Simulation summary

[LDA] Cs2MgSn3Se8 (P212121): a-axis length = 7.741 Å, b = 12.235 Å, c-axis length = 18.088 Å [measured: a = 7.905, b = 12.766, c = 18.474 Å (293 K, diffraction, on the paper's own axes)]
[LAK] L12 scandium trialuminide: volume = 17.2 A^3/atom
[r2SCAN+D4] CeCo3B2 (P6/mmm): Ce spin moment = 0.53 μ_B, Co spin moment = 0.71 μ_B
[LDA] chromium(II) sulfide (C2/c, no. 15) (remark: in its own antiferromagnetic order): net magnetization = 0.00 μ_B/atom
[r2SCAN-L] sulvanite (Cu₃VS₄): theoretical band gap = 1.10 eV [measured: band gap = 1.55 eV (powder, optical spectroscopy)]
[r2SCAN+rVV10] Cu3Au-type ScPt₃: net magnetization = 0.00 μ_B/atom
[HSEsol] holmium manganite (P6₃cm, no. 185): ΔH_f = -2.99 eV atom⁻¹
[HSEsol] Li₃Al₂ (R3̄m, no. 166): a-axis length = 4.415 Å, c-axis length = 14.113 Å [measured: a = 4.508, c = 14.259 Å]
[r2SCANh] beryllium silicate (R3̄, no. 148): bulk modulus B_0 = 194 GPa [measured: bulk modulus = 201 GPa (phenakite, high-pressure diffraction)]
[BEEF-vdW] rock-salt silver chloride: a-axis length = 5.702 Å [measured: a = 5.54 Å]
[HSE06 with spin-orbit coupling] RbInS₂ (C2/c, no. 15), r2SCAN+rVV10 optimized structure: theoretical direct band gap = 3.25 eV
[HSE06+D3] magnesium thiogallate (C2/c, no. 15): static k value = 9.1
[revTPSS] CeCoIn₅ (P4/mmm, no. 123): Ce spin moment = 0.69 μ_B, Co spin moment = 0.07 μ_B
[r2SCAN+D4] α-magnesium bismuthide (P3̄m1, no. 164): C33 = 79.9 GPa, C44 = 15.7 GPa, C66 = 18.1 GPa
[r²SCAN] C16 Zr₂Ni (I4/mcm, no. 140): a-axis length = 6.475 Å, c-axis length = 5.239 Å [measured: a = 6.483, c = 5.267 Å (CuAl2 (C16) type, 298 K)]
[HSE] zirconium triselenide (P2₁/m, no. 11): theoretical direct band gap = 1.37 eV
[B3LYP] β-MnS (F-43m): highest zone-centre mode frequency (LO/TO splitting included) = 333 cm⁻¹, zone-center LO phonon frequency = 333 cm⁻¹
[optB86b-vdW] long-period superstructure epsilon-Cu₃Sn: a-axis length = 5.520 Å, b = 48.268 Å, c-axis length = 4.282 Å [measured: a = 5.52, b = 47.79, c = 4.333 Å (293 K, diffraction, on the paper's own axes)]
[B3LYP] RbPb₂Br₅ (I4/mcm, no. 140): theoretical band gap = 4.23 eV [measured: optical gap = 3.42 eV (polarized optical absorption edge)]
[PET-OMATPES (a learned potential that was trained on r2SCAN), at its own relaxed structure and not DFT's] β-Ge3N4 (P63/m): ΔH_f = -0.15 eV atom⁻¹ [measured: Ge3N4 (phase not stated): formation enthalpy = -65.3 kJ/mol (298 K)]
[HSE] melilite-type Sr₂CdGe₂OS₆: a-axis length = 9.677 Å, c-axis length = 6.228 Å [measured: a = 9.573 Å (tetragonal)]
[PBE+U] spinel iron chromium sulfide: net magnetization = 1.43 μ_B/atom [measured: saturation moment per atom = 0.214 μB (spinel)]
[BEEF-vdW, with its ensemble's spread] corundum-type Ti2O3 (R-3c): ΔH_f = -2.88 eV atom⁻¹ [measured: formation enthalpy = -367 kcal/mol (corundum)]
[HSE06+D3] sulvanite-type copper niobium selenide: theoretical band gap = 2.17 eV [measured: band gap = 2.14 eV (powder, optical absorption)]